Calculated properties

In the lab, ZnS (phase not stated) shows an ionisation energy of 7.6 eV. With LAK, we obtain for the (10-10) surface of 6H-ZnS (P63mc) (10.9 Å film) a valence band maximum below the vacuum level of 5.44 eV.
With WC, we obtain for a film, in (11-20) orientation, of CdZnS2 (approximately 8 Å thick, indexed in the ordered unit cell, with Te on the outermost S sites) a valence band maximum below the vacuum level of 5.83 eV.
With GGA-PBEsol, we obtain for the (11-20) surface of trigonal GaAlAs2 (P3m1, No. 156) (slab thickness = 10.0 Å) a valence band maximum below the vacuum level of 5.31 eV.
Calculations on the (11-20) surface of delafossite CuInO2 (slab thickness = 10.1 Å) with vdW-DF-cx yield a valence band maximum below the vacuum level of 4.66 eV.
With GGA-PBE, we obtain for the (101) surface of Bi2O2Te (I4/mmm) (11.3 Å film) a valence band maximum below the vacuum level of 3.89 eV.
Calculations on the (010) surface of orthorhombic Mg2ZnO3 (Immm, No. 71) (slab thickness = 8.6 Å) with WC yield a valence band maximum below the vacuum level of 5.02 eV.
Calculations on a nanosheet of monoclinic InGaSeTe (Cm, No. 8) (1 layer thick) with PBE+D3(BJ) (remark: doubtful) yield a valence band maximum below the vacuum level of 5.37 eV.
With r²SCAN, we obtain for the (11-20) surface of rhombohedral GaAl4As3Sb2 (R3m, No. 160) (slab thickness = 6.2 Å) a valence band maximum below the vacuum level of 5.34 eV.
With rSCAN, we obtain for the (100) surface of monoclinic SnSiO4 (P21, No. 4) (slab thickness = 9.3 Å) a valence band maximum below the vacuum level of 8.58 eV.
Calculations on the (11-20) surface of rhombohedral Ga5PAs4 (R3m, No. 160) (slab thickness = 7.9 Å) with GGA-PBEsol yield a valence band maximum below the vacuum level of 5.03 eV.
With GGA-PBE, we obtain for the (11-20) surface of rhombohedral CsK3Cl4 (R-3m, No. 166) (slab thickness = 9.2 Å) a valence band maximum below the vacuum level of 5.72 eV.
Experimentally, Sn3N4 (Fd-3m) has an ionisation energy of 5.9 eV (film). Calculations on the (0001) surface of beta-Sn3N4 (P63/m, No. 176) (slab thickness = 8.7 Å) with LAK yield a valence band maximum below the vacuum level of 5.92 eV.
In the lab, GeS (orthorhombic layered, Pnma) shows an ionisation energy of 5.74 eV (XPS). Calculations on a nanosheet of orthorhombic GeS (Pnma, No. 62) (2-layer) with LDA yield a valence band maximum below the vacuum level of 5.12 eV.
Calculations on a nanosheet of monoclinic In5GaSe5S (Cm, No. 8) (2-layer) with PBE+D3(BJ) (remark: doubtful) yield a valence band maximum below the vacuum level of 5.56 eV.
With HSE06@PBE, we obtain for the (11-20) surface of rhombohedral NaNCO (R3m, No. 160) (slab thickness = 6.9 Å) a valence band maximum below the vacuum level of 7.25 eV.
Calculations on the (100) surface of monoclinic B3Al2As5 (C2, No. 5) (slab thickness = 16.5 Å) with r²SCAN yield a valence band maximum below the vacuum level of 4.81 eV.
With LAK, we obtain for the (001) surface of rock salt YN (slab thickness = 9.7 Å) a valence band maximum below the vacuum level of 3.41 eV.
With PBE+D3(BJ), we obtain for the (11-20) surface of CuPt-ordered InGaSb2 (R3m, No. 160) (slab thickness = 8.9 Å) a valence band maximum below the vacuum level of 4.56 eV.
Experiment gives GaP (F-43m) an ionisation energy of 6.01 eV. Calculations on the (10-10) surface of wurtzite GaP (P63mc) (6.6 Å film) with HSE06@PBE yield a valence band maximum below the vacuum level of 5.73 eV.
As measured, SiO2 (amorphous) has an ionisation energy of 9.4 eV. Calculations on the (0001) surface of alpha-quartz SiO2 (P3221, No. 154) (slab thickness = 11.0 Å) with r²SCAN yield a valence band maximum below the vacuum level of 8.76 eV.
Calculations on a nanosheet of hexagonal SnSSe (P63mc, No. 186) (4-layer) with MS2 (remark: doubtful) yield a valence band maximum below the vacuum level of 6.61 eV.
With GGA-PBEsol, we obtain for the (10-10) surface of wurtzite BN (slab thickness = 6.6 Å) a valence band maximum below the vacuum level of 5.91 eV.
With r2SCAN+D4, we obtain for a nanosheet of monoclinic InAlS3 (Cm, No. 8) (1 layer thick) (remark: doubtful) a valence band maximum below the vacuum level of 6.84 eV.
Calculations on the (010) surface of orthorhombic InAl2As3 (Imm2, No. 44) (slab thickness = 12.4 Å) with GGA-PBE yield a valence band maximum below the vacuum level of 5.13 eV.